{"compound": "Mn₃MoO₆", "space_group": "R3̄m", "method": "r²SCAN+U", "volume [Å³ per atom]": 15.8}
{"compound": "MnTcO3", "space_group": "R-3", "system": "element: Tc", "method": "PBEsol+U+V", "mean U by linear response [eV]": 4.62, "mean V to the ligands by linear response [eV]": 1.03, "d share of the valence-band top by PBEsol+U+V [%]": 35}
{"compound": "Cd3BeS4", "space_group": "P63mc", "system": "start: r²SCAN", "method": "G0W0@r²SCAN", "least direct gap by G0W0 from r2SCAN [eV]": 3.07, "excess of the least direct gap over the band gap by G0W0 from r2SCAN [eV]": 0.00}
{"compound": "K₂NaMoF₆", "space_group": "Fm3̄m", "method": "HSE06 hybrid DFT", "theoretical least direct gap [eV]": 4.41}
{"compound": "NaH₂BCO₅", "space_group": "P1̄", "method": "DD-r²SCANH", "excess of the least direct gap over the band gap by DD-r2SCANH [eV]": 0.00}
{"compound": "elpasolite Cs₂KYF₆", "method": "r2SCAN meta-GGA", "density [g/cm³]": 4.01, "energy above competing phases [meV/atom]": -15, "cohesive energy [eV/atom]": 4.76}
{"compound": "LiTlCoS₂", "space_group": "Imma", "method": "r2SCAN meta-GGA", "net magnetic moment [μB per atom]": 0.00}
{"compound": "Nb2NS2", "space_group": "P63/mmc", "method": "r²SCAN+rVV10", "formation energy [eV per atom]": -1.20}
{"compound": "RbCrTe₂", "space_group": "R3m", "method": "r²SCAN with spin-orbit coupling in second variation", "orbital moment of the most magnetic atom in r2SCAN [μB]": 0.026}
{"compound": "LuAgSe₂", "space_group": "I4₁md", "method": "r²SCAN+D4", "theoretical band gap [eV]": 0.99}
{"compound": "CoVO₃", "space_group": "P1̄", "method": "r²SCAN+U", "lesser of the donor's d share of the valence edge and the acceptor's d share of the conduction edge [%]": 9}
{"compound": "Mn2O3", "space_group": "C2/c", "method": "r²SCAN+rVV10", "largest atomic moment [μB]": 3.17, "magnetisation [T]": 0.00, "lead of parallel spins over the best other order [meV per magnetic atom]": -57, "experimental value": "Mn2O3 (Pbca): ordered moment = 3.3 μB (for Mn, 2 K, neutron powder diffraction)"}
{"compound": "CrMnGeC", "space_group": "P6₃mc", "method": "DFT (PBE)", "largest atomic moment [μB]": 1.45, "magnetisation [T]": 0.27, "size of the spin polarisation at Fermi level [%]": 84, "lead of parallel spins over the best other order [meV per magnetic atom]": 16}
{"compound": "La₃FeO₅", "space_group": "Pm", "method": "r²SCAN+U", "formation energy [eV per atom]": -3.20}
{"compound": "Ti₂CrH₆", "space_group": "I4/mmm", "method": "DFT (PBE)", "theoretical band gap [eV]": 0.00}
{"compound": "Ba₄Ti₃SiO₁₂", "space_group": "R3̄m", "method": "r2SCAN meta-GGA", "formation energy [eV per atom]": -3.32}
{"compound": "CaAl₂ThO₆", "space_group": "R32", "method": "HSE06 hybrid DFT", "net magnetic moment [μB per atom]": 0.00}
{"compound": "RbCo2F6", "space_group": "F-43m", "method": "r²SCAN+U", "density [g/cm³]": 4.17}
{"compound": "RhIn₃", "space_group": "P4₂/mnm", "method": "HSE06 hybrid DFT", "theoretical band gap [eV]": 0.00}
{"compound": "Cs5Co2O7", "space_group": "Fmmm", "method": "r²SCAN+U", "volume [Å³ per atom]": 25.6}
{"compound": "Na₃Mn₄Sb₄", "space_group": "P4mm", "method": "r2SCAN meta-GGA", "formation energy [eV per atom]": -0.40}
{"compound": "Cs₂PdI₂Br₄", "space_group": "I4/mmm", "method": "r²SCAN+rVV10, under hydrostatic pressure", "bulk modulus under hydrostatic pressure [GPa]": 15}
{"compound": "Cs₂MoF₆", "space_group": "P3̄m1", "method": "r²SCAN+U", "density [g/cm³]": 4.61, "energy above competing phases [meV/atom]": -61}
{"compound": "SbSeI", "space_group": "Pnma", "method": "r²SCAN+D4", "formation energy [eV per atom]": -0.36, "experimental value": "formation enthalpy = -77.31 kJ/mol (powder, 298 K, electromotive force)"}
{"compound": "LuThTaO₆", "space_group": "P6̄", "method": "HSE06 hybrid DFT", "theoretical least direct gap [eV]": 3.50}
{"compound": "LaIr₂Si", "space_group": "I4₁/amd", "method": "DFT (PBE)", "formation energy [eV per atom]": -0.98}
{"compound": "KLiPtSe₃", "space_group": "C2/m", "method": "vdW-DF-cx", "formation energy [eV per atom]": -0.72}
{"compound": "U₆Be₂Al", "space_group": "P6/mmm", "method": "r2SCAN meta-GGA", "shear modulus [GPa]": 157, "Young's modulus [GPa]": 351}
{"compound": "Rb₃SbTe₄", "space_group": "I4̄3m", "method": "r²SCAN+rVV10", "formation energy [eV per atom]": -0.81}
{"compound": "LaEuTi₂O₆", "space_group": "Imm2", "method": "r2SCAN meta-GGA", "volume [Å³ per atom]": 12.0}
{"compound": "Co3Al3Cr2O12", "space_group": "R3", "method": "r²SCAN+U", "net magnetic moment [μB per atom]": 0.00}
{"compound": "Na₂C₂O₄", "space_group": "P2₁/c", "method": "r²SCAN+rVV10", "density [g/cm³]": 2.45, "cohesive energy [eV/atom]": 5.31}